Calculated properties

Ge$_2$Si$_2$Ti$_3$V (space group Pmmm) was studied in DFT (PBE), where its average volume per atom equals 15 Å^3/atom.
Within DFT (PBE), Cd3InGaO6 (space group R3m) (remark: doubtful: it includes the strain energy of another functional's geometry) is found to have a heat of formation of -1.2 eV per atom.
Within DFT (PBE), Ge$_4$S$_2$SeTe (space group I$\bar{4}$m2) is found to have a heat of formation of -0.1 eV per atom.
BGaNP (space group P3m1) (under 5 GPa pressure) was studied in DFT-LDA, where its theoretical E$_g$ (direct) equals 0.513 eV.
CsCl-type AlSc (under biaxial strain of -1% in the (001) plane) was studied in optB88-vdW, where its density of states within about 0.2 eV of the Fermi energy equals 0.424 states/eV per atom, its average v$_F$ equals 4.343 10⁵ m/s, its energy difference ΔE with respect to the unstrained lattice equals 0.515 meV atom⁻¹ and its average in-plane stress (σ$_{xx}$ + σ$_{yy}$)/2 (tensile > 0) equals -0.420 GPa.
SnGeSi2O8 (space group Pm) was studied in DFT (PBEsol), where its average volume per atom equals 9 Å^3/atom.
Within DFT (PBE), aluminum oxide (space group R3m) (remark: without LO-TO splitting) is found to have a highest Γ-point phonon frequency of 824 cm-1. When Al2O3 (corundum, R-3c) is measured, the highest zone-centre phonon is 751 cm⁻¹ (ceramic, Raman backscattering).
Within DFT (PBEsol), C$_3$Si$_5$ (space group Pm) is found to have a density of states within about 0.2 eV of the Fermi energy of 0.143 states/eV per atom.
Within HSE06+D3(BJ), a two-dimensional structure of BiScSe$_2$Te (remark: doubtful) is found to have an E$_{vac}$ − E$_{VBM}$ of 5.1 eV.
ordered CdSe$_{0.75}$Te$_{0.25}$ (space group Cm) was studied in r2SCAN meta-GGA, where its unit cell dimension a equals 14.64 angstrom, its b lattice parameter equals 4.419 angstrom, its c-axis lattice parameter equals 7.639 angstrom, its theoretical density equals 5.558 g cm⁻³, its mean distance to the closest neighbouring atom equals 2.676 angstrom and its lattice parameter β (conventional cell) equals 100.1 degrees.
O$_8$SnZr$_3$ (space group Immm) was studied in DFT (PBEsol), where its theoretical E$_g$ (direct) equals 2.542 eV.
CoSiTi (space group P$\bar{6}$2m) was studied in PET-OMat-S (machine-learned potential), where its average volume per atom equals 13 Å^3/atom.
CuCd4As3 (space group P-6m2) was studied in PBE+D3(BJ), where its theoretical E$_{gap}$ equals 0.0 eV.
Within MACE-MPA-0 (machine-learned potential), HfO$_6$Pb$_2$Ti (space group P4mm) is found to have an average volume per atom of 14 Å^3/atom.
Within DFT (PBEsol), a two-dimensional structure of PtS$_2$Se$_2$Sn (+3% in-plane biaxial strain) is found to have an electron affinity χ of 4.8 eV.
Within DFT (PBEsol), ordered W$_{0.5}$Mo$_{0.5}$O$_3$ (space group P4/n) (under biaxial strain of +2.4% in the (001) plane) is found to have an average volume per atom of 14 Å^3/atom.
ordered In$_{0.5}$Ga$_{1.5}$O$_3$ (space group Cm) (-2.4% equibiaxial strain in (100), other strain components zero) was studied in HSE06@PBE, where its theoretical E$_{gap}$ equals 3.3 eV. In the lab, In0.5Ga1.5O3 (alloy, monoclinic beta-Ga2O3 type (dominant), C2/m) shows a band gap of 4.55 eV (film).
Within DFT (PBE), AgCu$_3$O$_2$ (space group R$\bar{3}$m) is found to have an average volume per atom of 15 Å^3/atom.
Within rSCAN, half-Heusler GePtTi is found to have an isotropic shear modulus μ (Hill approximation) of 75.22 GPa, a Young's modulus (Voigt–Reuss–Hill average) of 196.8 GPa, an elastic stiffness constant C$_{11}$ of 226.3 GPa, an elastic stiffness constant C$_{12}$ of 143.4 GPa and an elastic stiffness constant C$_{44}$ of 112.1 GPa.
Within PET-OMat-S (machine-learned potential), ordered PbS$_{0.5}$Se$_{0.5}$ (space group P4/mmm) (under biaxial strain of +2.4% in the (110) plane) is found to have an energy difference ΔE with respect to the unstrained lattice of 12.07 meV atom⁻¹ and an average in-plane stress (σ$_{xx}$ + σ$_{yy}$)/2 (tensile > 0) of 2.597 GPa.
AsF$_8$Ta (space group Cmmm) (under 2 GPa pressure) was studied in HSE06@PBE, where its theoretical E$_{gap}$ equals 4.2 eV.
Mg2PCl (space group R3m) was studied in PBEsol+D3(BJ) (remark: doubtful: the gap is so narrow that the bands may be inverted), where its hole conductivity effective mass (directional harmonic mean) equals 0.320 m0.
BaCa2As2 (space group P-3m1) was studied in DFT-LDA, where its theoretical density equals 3.933 g cm⁻³, its mean distance to the closest neighbouring atom equals 2.993 angstrom, its unit cell dimension a equals 4.791 angstrom, its c-axis lattice parameter equals 7.803 angstrom and its mean distance between the arsenic site and the 7 closest atoms equals 3.125 angstrom.
Cu$_5$In$_3$O$_4$ (space group C2) (under biaxial strain of +0.75% in the (100) plane) was studied in DFT (PBE), where its average volume per atom equals 18 Å^3/atom.